First-principles data

DFT (PBEsol) predicts that orthorhombic MgAl3B8 (Pmmm) (+1.2% (001) biaxial strain) has a lattice constant a of 3.305 Å, a lattice constant b of 5.302 Å, a lattice constant c of 6.019 Å, a density of 3.019 g/cm³, a mean distance to the nearest neighbour of 1.957 Å and a shortest distance from B to its first shell of neighbours of 1.730 Å.
DFT (PBE) gives orthorhombic ordered SnS0.5Se0.5 (Pmmn) a lattice constant a of 4.195 Å, a lattice constant b of 5.974 Å, a lattice constant c of 8.394 Å, a density of 5.502 g/cm³ and a mean distance to the nearest neighbour of 2.935 Å.
DFT (PBE) gives m-hafnium dioxide a lattice constant a of 5.146 Å, a lattice constant b of 5.197 Å, a lattice constant c of 5.338 Å, a density of 9.933 g/cm³, a mean distance to the nearest neighbour of 2.079 Å and a β of the conventional cell of 99.60 °. In the lab, HfO2 (P21/c) shows a = 5.117, b = 5.175, c = 5.291 Å (on the paper's own axes) and a density of 10.3 g/cm³ (monoclinic, powder).
DFT (PBE) predicts that rhombohedral InBN2 (R3m) (under 8 GPa pressure) has a lattice constant a of 3.030 Å, a lattice constant c of 15.52 Å, a density of 6.206 g/cm³, a mean distance to the nearest neighbour of 1.694 Å, a shortest distance from In to its first shell of neighbours of 2.064 Å and a longest distance from In to its first shell of neighbours of 2.113 Å.
DFT (PBEsol) gives Co3Fe (C2/m) (+1.2% biaxial strain in the (001) plane) a lattice constant a of 8.269 Å, a lattice constant b of 2.497 Å, a lattice constant c of 4.225 Å, a density of 9.024 g/cm³, a mean distance to the nearest neighbour of 2.438 Å and a shortest distance from Co to its first shell of neighbours of 2.426 Å.
PBE+U gives Ni2Zn2OF6 (Fd-3m) a lattice constant a of 9.999 Å.
DFT (PBEsol) gives cubic Li2PdIn (F-43m) (+1.5% [111] uniaxial strain) a lattice constant a of 6.321 Å, a density of 6.185 g/cm³, a mean distance to the nearest neighbour of 2.723 Å, a shortest distance from Pd to its first shell of neighbours of 2.721 Å, a longest distance from Pd to its first shell of neighbours of 2.785 Å and a mean transverse strain of -0.374 %.
DFT (PBEsol) gives orthorhombic ordered CrZr0.5Ti0.5N2 (Pmm2) (+1.5% [010] uniaxial strain) a lattice constant a of 3.042 Å, a lattice constant b of 4.336 Å, a lattice constant c of 5.857 Å, a density of 6.429 g/cm³, a mean distance to the nearest neighbour of 2.071 Å and a shortest distance from N to its first shell of neighbours of 2.026 Å.
DFT (PBE) gives monoclinic Zr4Co2In5 (P2/m) a lattice constant a of 7.559 Å, a lattice constant b of 3.303 Å, a lattice constant c of 9.094 Å and a β of the conventional cell of 94.90 °.
DFT (PBEsol) gives a freestanding sheet of iridium tribromide (IrBr3) a lattice constant a of 6.353 Å, a mean distance to the nearest neighbour of 2.476 Å and a height between the outermost atoms of 2.742 Å.
DFT (PBEsol) gives a freestanding sheet of NbMoS4 a lattice constant a of 3.233 Å, a lattice constant b of 5.609 Å, a mean distance to the nearest neighbour of 2.409 Å, a height between the outermost atoms of 3.114 Å, a shortest distance from Mo to its first shell of neighbours of 2.401 Å and a longest distance from Mo to its first shell of neighbours of 2.407 Å.
DFT (PBE) gives orthorhombic ordered Ge0.5Si0.5O2 (Cmmm) (+1.2% [100] uniaxial strain) a lattice constant a of 6.200 Å, a lattice constant b of 6.212 Å, a lattice constant c of 2.789 Å, a density of 5.093 g/cm³, a mean distance to the nearest neighbour of 1.830 Å and a shortest distance from O to its first shell of neighbours of 1.804 Å.
DFT (PBEsol) predicts that rhombohedral cadmium metastannate (CdSnO3) (R32) (-1.5% (0001) biaxial strain) has a lattice constant a of 5.483 Å, a lattice constant c of 14.62 Å, a density of 7.306 g/cm³, a mean distance to the nearest neighbour of 2.100 Å, a shortest distance from Cd to its first shell of neighbours of 2.171 Å and a longest distance from Cd to its first shell of neighbours of 2.433 Å. Measurements on unstrained CdSnO3 (perovskite type, Pnma) find a density of 7.615 g/cm³ (X-ray cell volume).
DFT (PBE) predicts that trigonal GaAlBAs3 (P3m1) (-0.8% (0001) biaxial strain) has a lattice constant a of 3.809 Å, a lattice constant c of 9.586 Å, a density of 4.581 g/cm³, a mean distance to the nearest neighbour of 2.278 Å, a shortest distance from Al to its first shell of neighbours of 2.399 Å and a longest distance from Al to its first shell of neighbours of 2.457 Å.
DFT (PBEsol) gives InGaPAs (P3m1) (+0.75% uniaxial strain along [0001]) a lattice constant a of 4.062 Å, a lattice constant c of 6.755 Å, a density of 4.997 g/cm³, a mean distance to the nearest neighbour of 2.436 Å, a shortest distance from P to its first shell of neighbours of 2.370 Å and a longest distance from P to its first shell of neighbours of 2.520 Å.
r2SCAN meta-GGA gives hexagonal Sc2InP3 (P-6m2) (under 5 GPa pressure) a lattice constant a of 3.722 Å, a lattice constant c of 9.505 Å, a density of 4.335 g/cm³, a mean distance to the nearest neighbour of 2.647 Å and a mean distance from the In site to its 6 nearest neighbours of 2.716 Å.
DFT (PBE) predicts that AgAlTe2 (I-42d) (-0.8% biaxial strain in the (001) plane) has a lattice constant a of 6.357 Å, a lattice constant c of 12.37 Å, a density of 5.182 g/cm³, a mean distance to the nearest neighbour of 2.694 Å, a shortest distance from Te to its first shell of neighbours of 2.658 Å and a longest distance from Te to its first shell of neighbours of 2.802 Å. As measured, unstrained AgAlTe2 (chalcopyrite, I-42d) has a = 6.309, c = 11.85 Å (298 K).
DFT (PBEsol) predicts that tetragonal Hf2TiSiO8 (I-4m2) (+2.4% [110] uniaxial strain) has a lattice constant a of 6.680 Å, a lattice constant c of 6.125 Å, a density of 6.820 g/cm³, a mean distance to the nearest neighbour of 1.779 Å, a longest distance from Hf to its first shell of neighbours of 2.325 Å and a mean transverse strain of -0.877 %.
DFT (PBE) gives tetragonal YCuCoP2 (I-4m2) (-4.5% [001] uniaxial strain) a lattice constant a of 3.922 Å, a lattice constant c of 9.234 Å, a density of 6.391 g/cm³, a mean distance to the nearest neighbour of 2.424 Å, a shortest distance from Y to its first shell of neighbours of 2.998 Å and a longest distance from Y to its first shell of neighbours of 3.029 Å.
DFT (PBE) gives monoclinic TaMoPt4Si6 (Pm) (-0.8% [001] uniaxial strain) a lattice constant a of 5.537 Å, a lattice constant b of 3.567 Å, a lattice constant c of 9.218 Å, a density of 11.18 g/cm³, a mean distance to the nearest neighbour of 2.460 Å and a shortest distance from Ta to its first shell of neighbours of 2.582 Å.
r2SCAN meta-GGA predicts that orthorhombic ordered GaP0.5As0.25Sb0.25 (Amm2) (+3% [100] uniaxial strain) has a lattice constant a of 4.132 Å, a lattice constant b of 8.023 Å, a lattice constant c of 11.23 Å, a density of 4.795 g/cm³, a mean distance to the nearest neighbour of 2.432 Å and a shortest distance from Sb to its first shell of neighbours of 2.573 Å.
r2SCAN meta-GGA gives TiTaWN3 (Pm) (at 1.5 GPa) a lattice constant a of 5.738 Å, a lattice constant b of 2.888 Å, a lattice constant c of 7.536 Å, a density of 12.37 g/cm³, a mean distance to the nearest neighbour of 2.159 Å and a shortest distance from Ti to its first shell of neighbours of 2.153 Å.
PBE+D3(BJ) gives portlandite (CaH2O2) (+1.5% (0001) biaxial strain) a lattice constant a of 3.642 Å, a lattice constant c of 4.717 Å, a density of 2.271 g/cm³, a mean distance to the nearest neighbour of 1.256 Å and a strain normal to the (0001) plane of -0.832 %. In experiments on unstrained CaH2O2 (Cd(OH)2 type, P-3m1), a = 3.586, c = 4.88 Å (133 K, neutron diffraction). In experiments on unstrained CaH2O2 (portlandite, P-3m1), the density is 2.23 g/cm³.
DFT (PBEsol) predicts that wurtzite magnesium telluride (under 3 GPa pressure) has a lattice constant a of 4.452 Å, a lattice constant c of 7.233 Å, a density of 4.064 g/cm³, a mean distance to the nearest neighbour of 2.720 Å, a shortest distance from Mg to its first shell of neighbours of 2.720 Å and a longest distance from Mg to its first shell of neighbours of 2.726 Å. Experimentally, MgTe (wurtzite, P63mc) at ambient pressure has a = 4.53, c = 7.34 Å and a density of 3.85 g/cm³.